Computed values

Within HSE06, Be12GeSi8B3C9N3 [P63cm] is found to have a theoretical VBM–CBM gap of 1.47 eV.
Within HSE06+D3, Tl2Bi4PtO8 [P-1] is found to have a theoretical VBM–CBM gap of 2.08 eV.
Within r²SCAN0, Mg8TaO3(SO4)7F [Cm] is found to have a theoretical VBM–CBM gap of 8.54 eV.
NaBi3Se5 [C2/m] was studied in HSE06, where its theoretical VBM–CBM gap equals 1.35 eV.
Cs3RbTlAl3S8 [C2] (start: r²SCAN) was studied in GW (G0W0 from r²SCAN), where its theoretical VBM–CBM gap equals 4.16 eV.
Ni3Sn4 [C2/m] was studied in r2SCAN, where its theoretical VBM–CBM gap equals 0.00 eV. In the lab, Ni3Sn4 (C2/m) shows a band gap of 0 eV (metallic, no gap).
Within r2SCAN, Pd3Cu2 [I4/mmm] is found to have a theoretical VBM–CBM gap of 0.00 eV.
monoclinic copper germanium sulfide [Cc] was studied in r2SCAN, where its theoretical VBM–CBM gap equals 0.43 eV. In experiments on Cu2GeS3 (Cc), the band gap is 1.65 eV (powder, 295 K, quantum-efficiency edge).
FeVO4 (ferric vanadate) [P3121] was studied in r²SCAN+U, where its theoretical VBM–CBM gap equals 2.84 eV. As measured, FeVO4 (P-1) has an optical gap of 2.1 eV.
Within r2SCAN, RuIrZn6 [Fm-3m] is found to have a theoretical VBM–CBM gap of 0.00 eV.
KNaB2Te2O10 [Pna21] was studied in DD-r²SCANH with spin-orbit coupling, where its theoretical VBM–CBM gap equals 6.12 eV.
Ni5Cu6Ga [P63] was studied in HSE06, where its theoretical VBM–CBM gap equals 0.00 eV.